Computed values

* LiAuClI (space group Pmm2): PBE0 computed lowest direct bandgap 3.039 eV
* Al2AsP (space group P-4m2): PBE (remark: without LO-TO splitting) ω_max(Γ) 403 cm^-1
* B1-molybdenum mononitride (space group Fm-3m): PBE ΔE_f -0.04 eV/atom; vs observed: MoN (phase not stated): formation enthalpy = -17 kcal/mol
* NaLiNb2O6 (space group R3), at 2 GPa: PBEsol mean atomic volume 11.1 A^3/atom
* ZrTa2C3 (space group C2/m), +2.25% biaxial strain in the (001) plane: MACE-MPA-0 (machine-learned potential) mean atomic volume 12.1 A^3/atom
* PtPdGeSi (space group Pmn21), +2% uniaxial strain along [001]: PET-OMat-S (machine-learned potential) ΔE vs. the undeformed cell 2.275 meV/atom, tension-positive uniaxial stress 2.321 GPa
* ZnCdGaIn3O8 (space group R3m): PBEsol mean atomic volume 12.7 A^3/atom
* SnAl2HfO6 (space group P4/mmm): MACE-MPA-0 (machine-learned potential) ΔE_f -2.60 eV/atom
* Ir2PtCuAl4 (space group Pm), +2% uniaxial strain along [100], other dimensions held: PBE computed E_g 0.00 eV
* Co3IrSi8 (space group Cmmm): GFN1-xTB (tight binding) wavenumber of the lowest-lying optical phonon at the Brillouin zone centre (negative if imaginary) 29.62 cm^-1
* LiTiV2O6 (space group Cm): PBEsol maximum site-projected spin moment 1.137 μB
* MgCo3Ni3Sn6 (space group Cmm2), +1.6% biaxial strain in the (001) plane: PET-OMat-S (machine-learned potential) mean atomic volume 16.8 A^3/atom
* TiTa2Nb3N6 (space group Cm), +4.5% shear strain between [001] and [010]: PBEsol DOS near E_F (about ±0.4 eV) 0.361 states/eV per atom, ΔE vs. the undeformed cell 11.34 meV/atom, shear stress component 7.794 GPa
* Ba3Sr2Bi3 (space group P-4m2): PBE+D3(BJ) DOS near E_F (about ±0.2 eV) 0.589 states/eV per atom
* FeCoPtNi (space group P4mm): r²SCAN (remark: doubtful: it includes the strain energy of another functional's geometry) ΔE_f -0.12 eV/atom
* BiGaO3 (space group R3c), -2.25% biaxial strain in the (0001) plane: PET-OMAD-S (machine-learned potential) mean atomic volume 11.7 A^3/atom
* lithium tellurite (space group Cc), -1% biaxial strain in the (100) plane: PBE electron effective mass m* 1.15 mₑ
* Li2In2Sn2Sb3As (space group Fmm2), on the lattice of Li2Ag2Sn2Sb3As: PBE average nearest-neighbor distance ⟨d_NN⟩ 2.744 Å, avg. NN distance at the In site (6 neighbors) 2.994 Å
* Ga3PAs2 (space group Cc), +2.25% biaxial strain in the (010) plane: GFN1-xTB (tight binding) ΔE vs. the undeformed cell 8.614 meV/atom, mean biaxial stress (tension positive) 2.578 GPa
* hexagonal LaBr3 (space group P63/m): PBE+D3(BJ) computed E_g 3.15 eV; vs observed: band gap = 5.9 eV
* TiHf2C2N (space group P3m1): PBEsol ρ × λ parallel to the c axis 20.15 10⁻¹⁶ Ω m²
* La2LuAlO6 (space group C2/m): LDA computed E_g 3.73 eV
* SiPCl (space group P1), -1.6% uniaxial strain along [001]: PBEsol+D3(BJ) orientationally averaged effective hole mass (harmonic average) 0.366 mₑ
* Al4HfZrC5 (space group R3m), at 6 GPa: PET-OMAD-S (machine-learned potential) mean atomic volume 11.4 A^3/atom